Sn5Ge9 (space group No. 8) by HISS => N(E) within ~0.4 eV of EF 0.037 states/eV per atom
ScRhZn4 (space group No. 216), Nb_Sc defect, sublattice concentration 1/4 by mBEEF => calculated HOMO-LUMO energy gap ΔEHL 0.000 eV
Fe2AlGe (space group No. 123) by PBEsol+DMFT => largest persistent d-electron local moment in the paramagnet 0.248 μ_B, largest equal-time local magnetic moment of any d shell 1.638 μ_B
IrCo2Ni2Al5 (space group P4mm), (110) surface, 4.1 Å film by hybrid DFT (HSE06) (remark: doubtful) => N(E) within ~0.2 eV of EF 0.390 states/eV per atom
cubic Laves phase ZrMo2, Ta_Zr defect, sublattice concentration 1/8 by rev-vdW-DF2 (remark: doubtful: it includes the strain energy of another functional's geometry) => substitutional energy 0.56 eV
In4P2AsSb (space group No. 25) by hybrid DFT (HSE06) => calculated largest gap near EF 0.376 eV, calculated HOMO-LUMO energy gap ΔEHL 0.376 eV
WCo4Al (space group No. 164) by hybrid DFT (HSE06) => net magnetization 1.35 μB per atom
Hf4Fe2PdPtSb4 (space group No. 82) by DFT (LDA) => average volume per atom 19.1 Å³ per atom
La6SbBi5 (010) surface (space group No. 12), 20.8 Å thick by rev-vdW-DF2 => N(E) within ~0.2 eV of EF 0.276 states/eV per atom
LuHCl, V_Cl^× defect in a sheet, 24-site supercell, all Δμ = 0 relative to the elemental phases by PET-OMat-S (machine-learned potential) => defect formation enthalpy ΔHf 3.90 eV
TiNb2Mo3 (010) surface (space group No. 38), 6.8 Å thick by DFT (r2SCAN) => electron work function 4.68 eV
RhAu2Bi4 (space group No. 12), V_Bi^× defect (site 1 of 3), simulation box of 28 atoms by DFT (PBEsol) => N(E) within ~0.4 eV of EF 0.522 states/eV per atom
Mg2CdS2Se (space group No. 36) by MACE-MPA-0 (machine-learned potential) => average volume per atom 25.5 Å³ per atom
In3Ga3B2As8 (space group No. 6), Al_In defect (site 2 of 3), sublattice concentration 1/6 by DFT (r2SCAN) => lattice parameter a 6.916 Å, length of lattice vector b 3.934 Å, cell parameter along the c axis 13.07 Å, doped-site bond distance d_avg, averaged over the 4 nearest neighbours 2.456 Å, relative change in volume per atom -1.501 %
TiTaCo2 (space group P4/mmm) by DFT (PBEsol) => average volume per atom 13.0 Å³ per atom
Ag5Pb2O6 (space group No. 162), V_Ag^× defect (6-fold site), 26-site supercell, all Δμ = 0 relative to the elemental phases by PET-MAD-S 1.6 (machine-learned potential) => defect formation enthalpy ΔHf 0.51 eV
Ag2HgSiSe4 (100) surface (space group No. 121), 8.8 Å thick by DFT (PBEsol) => electron affinity (EA) 5.15 eV
Sr2RhGa (11-20) surface (space group No. 160), 4.3 Å thick by r2SCAN+D3(BJ) => E_surf 0.71 J m⁻²
Ta6Nb (space group No. 148), Ta_Nb^× defect, simulation box of 35 atoms by hybrid DFT (HSE06) => N(E) within ~0.4 eV of EF 1.100 states/eV per atom
huanzalaite (MgWO4), Sb_W defect, sublattice concentration 1/4 by DFT (r2SCAN) => calculated largest gap near EF 3.247 eV, calculated HOMO-LUMO energy gap ΔEHL 0.000 eV; vs experiment: undoped MgWO4 (wolframite, monoclinic, P2/c): band gap = 4.06 eV
Zr6RuTeSe (space group No. 174) by AM05 => average volume per atom 20.1 Å³ per atom
LiCO2 (space group P21/c), Si substituting for C, 25% Si by AM05 => calculated largest gap near EF 2.938 eV, calculated HOMO-LUMO energy gap ΔEHL 2.938 eV
La3RhAu (100) surface (space group No. 63), 8.2 Å thick by DFT (PBEsol) => E_surf 0.96 J m⁻²
K2FeGeTe4 (space group I-42m) by DFT (r2SCAN) => calculated largest gap near EF 0.215 eV, calculated HOMO-LUMO energy gap ΔEHL 0.215 eV
WTaAs3 (space group C2/m) by vdW-DF3-opt1 => N(E) within ~0.2 eV of EF 0.409 states/eV per atom
Rh3Sn (111) surface (space group No. 221), 11.3 Å thick by WC => N(E) within ~0.2 eV of EF 1.142 states/eV per atom
ZrSSe (space group No. 31), two-dimensional (2D) nanosheet, 5 layers thick by r2SCAN+D3(BJ)-ATM => cleavage energy 0.27 J m⁻²
Ti2Cr2C3 (space group C2/m), (001) surface, 14.4 Å film by mBEEF (remark: doubtful: the cells may be in different spin or electronic states, so their differences needn't come from the stated change) => electron work function 3.89 eV
MgGa2GeN4 (space group No. 121) by PBEsol+D3 => electron effective mass 0.19 m_0
Sr2SnO2S2 (010) surface (space group No. 12), 3.8 Å thick by DFT (PBEsol) => electron affinity (EA) 3.42 eV
Ta5Mn4Rh (space group No. 123) by DFT (PBEsol) => minimum optical phonon frequency ω_min at the Γ point (imaginary modes negative) 43.56 cm-1
Y8Sn5Bi (space group No. 82), Bi_Y^× defect (site 1 of 2), 28-site supercell, all Δμ = 0 relative to the elemental phases by DFT (PBEsol) => defect formation enthalpy ΔHf 1.67 eV